Calculated properties

We ran PBE on the zirconium aluminum boride ZrAlB<sub>4</sub> (Pmmm, #47) ((001) plane strained biaxially by -1%) (remark: without LO-TO splitting) and found that its highest-frequency Γ mode without LO–TO splitting is 935 cm^-1.
When a sheet of PtO2 is calculated with HSE06@PBE, the ionization energy is 8.1 eV.
We ran PBEsol on ordered AlP<sub>0.75</sub>As<sub>0.25</sub> (R3m, #160) (uniaxial ε_[11-20] = +1%, ε<sub>⊥</sub> = 0) and found that its avg. NN distance r<sub>NN</sub> is 2.382 Å, its shortest Al–neighbor distance in the first coordination shell is 2.373 Å and its longest Al bond length in the first coordination shell is 2.459 Å.
We ran PBE on R8 germanium ((0001) plane strained biaxially by +0.8%) and found that its strain perpendicular to the (0001) plane is -0.506 %.
When Mg<sub>2</sub>PCl (P-4m2, #115) is calculated with PET-OMat-S (machine-learned potential), the wavenumber of the lowest-lying optical phonon at the Brillouin zone centre (negative if imaginary) is -121.3 cm^-1.
We ran r2SCAN on Cd3S2Te (P3m1) (remark: doubtful: it includes the strain energy of another functional's geometry) and found that its enthalpy of formation is -0.7 eV/atom.
We ran LDA on LiCNS (P6<sub>3</sub>mc, #186) and found that its hole conductivity effective mass (directional harmonic mean) is 1.407 m0.
We ran MACE-MPA-0 (machine-learned potential) on Pt<sub>3</sub>NiGeSi<sub>3</sub> (Pm, #6) and found that its shear modulus (VRH average) is 61.95 GPa and its VRH-averaged elastic modulus E is 165.2 GPa.
We ran SevenNet-0 (machine-learned potential) on the Sc-Hg-Pb compound Sc<sub>4</sub>HgPb (P-6m2, #187) (remark: without LO-TO splitting) and found that its highest-frequency Γ mode without LO–TO splitting is 204 cm^-1.
In experiments on SiC (F-43m), the band gap is 2.3 eV (3C, indirect). When 3C-carborundum is calculated with PBE0+D3(BJ)-ATM, the calculated VBM–CBM gap is 3.0 eV.
When the lanthanum manganese tin oxide La<sub>3</sub>MnSnO<sub>8</sub> (Cmcm, #63) is calculated with PBE+U, the total magnetic moment per atom is 0.2 μB per atom.
We ran PBEsol on normal spinel magnesium gallium oxide and found that its volume is 10 Å^3/atom.
When WC-type niobium(III) nitride (P-6m2, #187) ((10-10) plane strained biaxially by +2.4%) is calculated with PBEsol (remark: doubtful), the strain-induced change in total energy is 26.36 meV/atom.
Experiment gives ZrN (Fm-3m) a volume of 11.99 Å³/atom (diffraction). When rock-salt ZrN (Fm-3m) is calculated with r2SCAN+rVV10, the volume is 12 Å^3/atom.
When the Ca-Pd compound CaPd<sub>5</sub> (P6/mmm, #191) is calculated with SevenNet-0 (machine-learned potential), the wavenumber of the lowest-lying optical phonon at the Brillouin zone centre (negative if imaginary) is -35.41 cm^-1.
When SnBr2 (Pnma) (-3.6% biaxial strain in the (001) plane, other dimensions held) is calculated with vdW-DF-C09, the strain-induced change in total energy is 15.57 meV/atom and the mean in-plane normal stress in the tension-positive convention is -2.718 GPa.